Simulation summary

HfTi5N5 [Cm] by r²SCAN => mass density 6.86 g/cm3, E<sub>compound</sub> − E<sub>competing</sub> phases 22 meV per atom, cohesive energy per atom 6.71 eV per atom, electronic DOS g(E<sub>F</sub>) 0.44 per eV per atom
SrWO<sub>4</sub> [P2<sub>1</sub>/c] by r2SCAN+rVV10 => net spin moment 0.00 μB per atom
CsBaAsS4 [Pnma] by r²SCAN => cell volume per atom 30.5 Å3/atom [lab value: volume = 29.52 Å³/atom (220 K, diffraction)]
(114)-oriented Pd<sub>7</sub>In surface [I4/mmm] by r²SCAN => non-dissociative H<sub>2</sub>S adsorption energy with the r2SCAN functional -0.86 eV
Al3O7SmSr [No. 35] by r²SCAN => mass density 4.53 g/cm3, E<sub>compound</sub> − E<sub>competing</sub> phases 10 meV per atom
La<sub>24</sub>BiTi<sub>7</sub>O<sub>48</sub> [Cm] by HSE => heat of formation -3.41 eV per atom
(112)-oriented MoFe<sub>2</sub>B<sub>4</sub> surface [Immm] by r²SCAN => electron work function 4.81 eV
Rb2Sn2O3 [R-3m] by r2SCAN+rVV10 => net spin moment 0.00 μB per atom
CaNb<sub>2</sub>O<sub>4</sub> [Pbcm] by r2SCAN+U, scaled to measurement => photoluminescence (PL) emission energy of divalent manganese from r2SCAN with a Hubbard U correction 1.73 eV
La<sub>4</sub>Ru<sub>2</sub>Cl [R-3m] by r2SCAN+rVV10 => cell volume per atom 29.2 Å3/atom
Ca3Cu11 [Immm] by r2SCAN+rVV10 => cell volume per atom 16.1 Å3/atom
Sc2AgSe [P63/mmc] by r²SCAN => mass density 5.41 g/cm3, E<sub>compound</sub> − E<sub>competing</sub> phases 134 meV per atom, cohesive energy per atom 4.28 eV per atom, electronic DOS g(E<sub>F</sub>) 0.59 per eV per atom